Formula, Symmetry, System, Method, Remark, Result, observed
cubic GdRh, #221, -, r²SCAN, -, E_form -0.78 eV per atom, "formation enthalpy = -140 kJ/mol (298 K, high temperature calorimetry)"
orthorhombic Ca₃AlAs₃ (100) surface, #62, -, r²SCAN, -, surface formation energy 0.54 J/m², -
tetragonal ordered Ti₂Ga₂.₅Al₀.₅, #83, spin-orbit: if heavy, r²SCAN, -, "r2SCAN resistivity of a square wire of width 8 nm at room temperature, including any spin-orbit correction 38.5 uOhm cm", -
tetragonal LiDyOSe, #129, -, r2SCAN+rVV10, 4f moments left out, net spin moment 0.00 Bohr magnetons per atom, -
orthorhombic Ba₃ThSe₇, #44, -, "derived from AMSET without the carriers' screening of phonons (r2SCAN's bands fitted to HSE06's, with spin-orbit coupling), and from the phonons' Boltzmann equation (r2SCAN+rVV10)", -, maximum n-type thermoelectric figure of merit at room temperature using the computed κL 0.1005, -
monoclinic NaMgBO₃, #15, -, phonons at Γ and the response to a field (r2SCAN+rVV10), -, static dielectric constant εs (AMSET input) 7.6; effective phonon energy for polar optical scattering 68 meV, -
monoclinic Ba₆AgO₂ (30-2) surface, #12, -, r²SCAN, -, surface formation energy 0.34 J/m², -
orthorhombic magnesium silicon nitride, #33, -, HSE06, -, calculated minimum direct band gap 6.00 eV; density ρ 3.16 g/cm³; ΔE vs. competing phases -182 meV atom⁻¹, "density = 3140 kg/m³ (ceramic, 300 K); MgSiN2 (Pna21): smallest direct gap = 6.35 eV (film, optical transmittance)"